Computed values

## In2CS (R3m), +2% biaxial strain in the (0001) plane
LDA results
volume: 20.7 Å3/atom

## MgPdF4 (Cmmm)
MACE-MPA-0 (machine-learned potential) results
compression modulus: 91 GPa

## Sc2AlN3 (C2/m)
PET-OMat-S (machine-learned potential) results
volume: 10.6 Å3/atom

## SnZnSe2 (P-6m2)
LDA results
remark: doubtful
directional harmonic mean hole mass ⟨1/mh*⟩⁻¹: 0.965 m0

## CaZrCo4Si4 (C2/m)
PW91 results
computed electronic band gap: 0.00 eV

## PdCo2Ni (Pmm2)
PET-OMat-S (machine-learned potential) results
compression modulus: 175 GPa

## hcp gold (P63/mmc)
EAM (force field) results
θD from the mean sound velocity: 162.0 K
experimental value: Au (phase not stated): Debye temperature 165 K (limit as T approaches 0 K)

## molybdenum(IV) sulfide, 2D sheet, on the lattice of MoSe2
PBEsol results
average distance from each atom to its closest neighbor: 2.420 Å
vertical distance between the top and bottom atoms: 3.037 Å
mean bond length between the S site and its 3 nearest neighbours: 2.420 Å

## lead hafnium oxide (Pm-3m), on the lattice of PbTiO3
PBEsol results
C44: 81.34 GPa
ν_VRH: 0.326
longitudinal wave speed cL in a polycrystal: 6.410 km/s
polycrystalline transverse sound velocity: 3.261 km/s
θD from the mean sound velocity: 474.4 K

## SrCaSn2O6 (P4/mmm)
PBEsol results
CBM effective mass: 0.17 m0

## W2SSeTe2 (P3m1), at 1 GPa
LDA results
directional harmonic mean hole mass ⟨1/mh*⟩⁻¹: 0.924 m0

## monostrontium ruthenate (I4/mcm)
PBE results
volume: 12.4 Å3/atom
experimental value: SrRuO3 (Pnma): volume 12.08 Å³/atom (diffraction)